First-principles data

[GGA-PBEsol] Zr6SnBi2 (space group P-62m): formation energy = -0.44 eV per atom
[vdW-DF-cx] BaLaMn2S5 (space group P4/mmm) (remark: doubtful: it includes the strain energy of another functional's geometry): formation energy = -1.57 eV per atom
[GGA-PBEsol] Ba4ZnAg2Al (space group Cm, monoclinic): formation energy = -0.18 eV per atom
[GGA-PBEsol] SrPdMnGe2 (space group I-4m2, tetragonal): formation energy = -0.52 eV per atom
[rMS-RPBEl] MnTe (space group P42/mnm, tetragonal) (remark: not the ground state; doubtful: it includes the strain energy of another functional's geometry): formation energy = -0.33 eV per atom; vs experimental value: MnTe (P63/mmc): formation enthalpy = -111.3 kJ/mol (powder, 298 K, calorimetry)
[HSE] Ti2N2S (space group P-3m1): formation energy = -1.51 eV per atom
[r²SCAN] Hf5Co (space group Cmmm): formation energy = -0.02 eV per atom
[revTPSS] Hf3Rh4Ni (space group P4/mmm, tetragonal) (remark: doubtful: it includes the strain energy of another functional's geometry): formation energy = -0.70 eV per atom
[r2SCAN+D3(BJ)] C6H6N2O2Se (space group P-1, triclinic): formation energy = -0.17 eV per atom
[PBEsol+D3(BJ)] In5Al3As4Sb4 (space group R3m) (remark: doubtful: it includes the strain energy of another functional's geometry): formation energy = -0.06 eV per atom
[mBEEF] FeTl12 (space group Im-3) (remark: doubtful: it includes the strain energy of another functional's geometry): formation energy = 0.15 eV per atom
[PET-OMAD-S (machine-learned potential)] Ba2GaTe4 (space group P21/m, monoclinic): formation energy = -1.12 eV per atom
[GGA-PBEsol] TaW7 (space group I4/mmm, tetragonal): formation energy = -0.06 eV per atom
[GGA-PBEsol] AgZnIn2 (space group R-3m): formation energy = 0.05 eV per atom
[r²SCAN] BaGeBr6 (space group Fm-3m): formation energy = -1.20 eV per atom
[MS0] CaZnO2 (space group Pmmn) (remark: doubtful: it includes the strain energy of another functional's geometry): formation energy = -2.20 eV per atom
[SevenNet-0 (machine-learned potential)] CrVMoN3 (space group P3m1, trigonal): formation energy = -0.64 eV per atom
[r2SCAN+rVV10] Co4LiIn3 (space group P4/mmm, tetragonal): formation energy = 0.23 eV per atom
[RPA@r2SCAN] ReFe (space group C2/m, monoclinic) (remark: doubtful: it includes the strain energy of another functional's geometry): formation energy = 0.11 eV per atom
[BEEF-vdW] NaHgPS4 (space group I-4, tetragonal): formation energy = -0.49 eV per atom
[WC] Ag3AsO4 (space group P-43n, cubic) (remark: doubtful: it includes the strain energy of another functional's geometry): formation energy = -0.52 eV per atom; vs experimental value: formation enthalpy = -634.3 kJ/mol (298 K)
[PBEsol+D3] In2Al2SbAs3 (space group Cmmm, orthorhombic) (remark: doubtful: it includes the strain energy of another functional's geometry): formation energy = -0.07 eV per atom
[optB88-vdW] PtGe2O4 (space group P21/c) (remark: doubtful: it includes the strain energy of another functional's geometry): formation energy = -1.08 eV per atom
[r2SCAN+SOC] Ag2Se3 (space group Immm, orthorhombic): formation energy = 0.09 eV per atom
[PET-OMat-S (machine-learned potential)] NCl (space group Fm-3m, cubic) (remark: doubtful: it includes the strain energy of another functional's geometry): formation energy = 2.25 eV per atom
[rev-vdW-DF2] H3CdSCl3 (space group Pm, monoclinic): formation energy = -0.65 eV per atom
[revTPSS] Ni2Pd4Cu3Sn3 (space group P3m1) (remark: doubtful: it includes the strain energy of another functional's geometry): formation energy = -0.31 eV per atom
[HSE] SrNiO3 (space group Pm-3m, cubic) (remark: doubtful): formation energy = -1.52 eV per atom
[r²SCAN] Sn2C9Si5 (space group R3m, rhombohedral): formation energy = 0.81 eV per atom
[r²SCAN] MoPt3NiSi7 (space group Pmm2): formation energy = -0.32 eV per atom
[HSE] BaYSe2F (space group P4/mmm, tetragonal): formation energy = -2.79 eV per atom
[TM] Ti3WCu2 (space group P4/mmm, tetragonal): formation energy = -0.02 eV per atom